When the point defect $\mathrm{O_{N}}$ (next to 1 Hf and 5 Zr) in HfZr$_3$N$_2$ in #38 (1 in 8) is calculated with DFT (r2SCAN), the substitution energy is -1.67 eV.

When a Rh$_5$Cu(110) slab in #123 (7.6 Å film) is calculated with SevenNet-0 (machine-learned potential), the surface energy is 1.91 J/m².

When the neutral point defect $\mathrm{Vac_{Pt}}$ (site 1 of 4) in Pt$_4$NiCuAl$_9$ in #8 (45-atom cell) is calculated with hybrid DFT (HSE06), the density of states within about 0.4 eV of the Fermi level is 0.349 states/eV per atom.

We ran DFT-PBEsol on the neutral point defect $\mathrm{O_{i}}$ in TaSn$_2$ in #151 (27-atom cell, Ta-rich) and found that its formation energy is -1.13 eV.

We ran DFT-PBEsol on RbKMgSnTe$_4$ in #23 and found that its bulk modulus is 19 GPa.

When Sb$_4$STe$_5$ in #8 is calculated with SevenNet-0+D3(BJ) (machine-learned potential), the formation energy is -0.16 eV per atom.

When a SrCaNb$_2$O$_6$(100) slab in #121 (11.2 Å film) is calculated with DFT (r2SCAN), the computed band gap is 0.00 eV.

When Sr$_2$Pt$_2$GaAl in #72 is calculated with DFT-PBEsol, the density of states within about 0.4 eV of the Fermi level is 0.572 states/eV per atom, the shear modulus (Hill average) is 17.05 GPa, the Young's modulus (Hill average) is 46.83 GPa, the Poisson's ratio (Hill average) is 0.373, the longitudinal speed of sound in a polycrystal is 3.233 km/s and the transverse speed of sound in a polycrystal is 1.455 km/s.

We ran PET-OMat-S (machine-learned potential) on a Mn$_3$Co$_3$Si$_2$(11$\bar{2}$0) slab in #160 (7.9 Å film) and found that its surface energy is 2.17 J/m².

When Mn2Fe2Co in Cm is calculated with DFT-PBEsol, the density of states within about 0.4 eV of the Fermi level is 1.517 states/eV per atom.

When As substituting for Si (next to 6 Pd and 3 Sc) in ScHfPd4Si2 in Amm2 (1 in 8) is calculated with DFT-PBEsol, the density of states within about 0.4 eV of the Fermi level is 0.472 states/eV per atom.

We ran DFT-PBEsol on a La$_3$RhNi$_2$Sn$_3$(10$\bar{1}$0) slab in #189 (19.2 Å film) and found that its density of states within about 0.2 eV of the Fermi level is 0.506 states/eV per atom.

We ran DFT (r2SCAN) on the point defect $\mathrm{Nb_{Zr}}$ (site 1 of 3) in ZrVN$_2$ in #156 (16.7% Nb) and found that its lattice constant a is 3.113 Å, its lattice constant c is 14.69 Å, its mean distance from the doped site to its 6 nearest neighbours is 2.204 Å and its change in volume per atom is -1.111 %.

We ran DFT-PBEsol on the (100) surface of Mg4NiO5 in C2/m (12.8 Å film) and found that its surface energy is 3.13 J/m².

When NiSe$_6$F$_2$ in #12 is calculated with r2SCAN+rVV10 (remark: doubtful), the mean electron effective mass is 1.22 electron masses.

We ran HSE12s on a FeAuZn(100) slab in #129 (11.8 Å film) (remark: doubtful: it includes the strain energy of another functional's geometry) and found that its surface energy is 1.15 J/m².

We ran DFT-PBEsol on a GdLuO$_3$(001) slab in #62 (11.2 Å film) and found that its computed band gap is 2.57 eV.

We ran DFT (r2SCAN) on the point defect $\mathrm{S_{P}}$ in CoPSe in #29 (1 in 8) and found that its substitution energy is 0.59 eV.

When MgAgInSe2S in Cm is calculated with hybrid DFT (HSE06) (remark: doubtful: it includes the strain energy of another functional's geometry), the energy of mixing from MgAgInSe3 and MgAgInS3 in the Cm structure is 12.4 meV/atom.

When Pt substituting for Cu (site 1 of 3) in La2NiCu3Si4 in P-4m2 (1 in 9) is calculated with HISS, the density of states within about 0.4 eV of the Fermi level is 0.260 states/eV per atom.

When a FeRhNi$_2$(100) slab in #139 (3.6 Å film) is calculated with DFT-PBEsol, the mean distance to the nearest neighbour is 2.402 Å, the distance between the film's outermost nuclei is 1.745 Å and the shortest distance between two atoms is 2.375 Å.

We ran HSEsol on a GdNbO$_4$(110) slab in #15 (9.6 Å film) and found that its electron affinity is 1.31 eV.

We ran hybrid DFT (HSE06) on the point defect $\mathrm{Ru_{Cu}}$ (5-fold site) in alpha-Cu$_3$V$_2$O$_8$ (1 in 6) (remark: doubtful) and found that its computed widest gap near the Fermi level is 1.196 eV. In experiments on undoped Cu3V2O8 (P-1), the band gap is 2.18 eV (powder, diffuse reflectance).

We ran DFT-PBEsol on the point defect $\mathrm{Co_{Ni}}$ (site 1 of 3) in Pd$_2$Ni$_5$ in #166 (5% Co) and found that its lattice constant a is 2.581 Å, its lattice constant c is 42.97 Å, its mean distance from the doped site to its 12 nearest neighbours is 2.545 Å and its change in volume per atom is 0.064 %.